First-principles data

Task: estimate the PBEsol+DMFT result for V₃Ir [Fm3̄m, No. 225].
Answer: long-time d-shell moment in the paramagnet (maximum over sites) 0.165 μ_B, largest instantaneous d-shell magnetic moment 1.855 μ_B and mass enhancement factor 1.227

Task: estimate the PET-OMAD-S (machine-learned potential) result for ScNbSn [P4/nmm, No. 129].
Answer: volume per atom 21 Å³ per atom

Q: What does PBEsol give for TaVS5 [P-1]?
A: The frequency of the lowest Γ-point optical mode (negative values denote imaginary frequencies) is 85.66 cm-1.

Q: What does MS1 give for Rb₃LuBr₆ [R3̄, No. 148]?
A: The volume per atom is 41 Å³ per atom.

Task: estimate the PBE0-1/3 result for GaAlPSb [P4̄m2, No. 115].
Answer: calculated direct band gap 2.106 eV

Q: What does PBEsol+U give for BiCuO2 [P63/mmc]?
A: The volume per atom is 17 Å³ per atom.

Q: What does PBEsol give for La₂Ru₃Pt [R3̄m, No. 166] (on the lattice of La2Ru3Co)?
A: The frequency of the lowest Γ-point optical mode (negative values denote imaginary frequencies) is 67.82 cm-1.

Task: estimate the WC result for Mn2CoSn [F-43m] (-1% biaxial strain in the (111) plane) (remark: doubtful: the run may have ended in a false, metastable or unconverged electronic or spin state).
Answer: spin polarization near EF -57.73 % and maximum site-projected spin moment 3.148 μ_B

Q: What does OFR2 give for LiGaO₂ [I4̄2d, No. 122]?
A: The volume per atom is 11 Å³ per atom.
Measurements on LiGaO2 (Pna21) find a volume of 10.75 Å³/atom (diffraction).

Q: What does HSE06 give for Ga2AlB2As5 [Cm]?
A: The volume per atom is 19 Å³ per atom.

Q: What does MACE-MPA-0 (machine-learned potential) give for CuAl₃As₂S₂ [P4̄m2, No. 115]?
A: The ΔEf is -0.6 eV per atom.

Task: estimate the LDA result for BaAs [P-6m2].
Answer: B0 39 GPa

Q: What does HSE06 give for Ta₂O₅ [Cmmm, No. 65] (+3.6% shear strain between [100] and [010])?
A: The calculated band gap Eg is 3.7 eV.
As measured, unstrained Ta2O5 (phase not stated) has a band gap of 4.0 eV (approximate).

Task: estimate the SevenNet-0 (machine-learned potential) result for LaBiAl₂O₆ [Imm2, No. 44] (+3% uniaxial strain along [100]) (remark: without LO-TO splitting).
Answer: highest optical phonon frequency at Γ 714 cm-1

Task: estimate the r²SCAN result for CdGa₄P₄Se [R3m, No. 160] (on the lattice of CdGa4As4Se).
Answer: calculated direct band gap 1.056 eV

Q: What does r²SCAN give for SnHfSi₂O₈ [C2/m, No. 12]?
A: The average distance from the Hf site to its 6 nearest neighbors is 2.053 angstrom.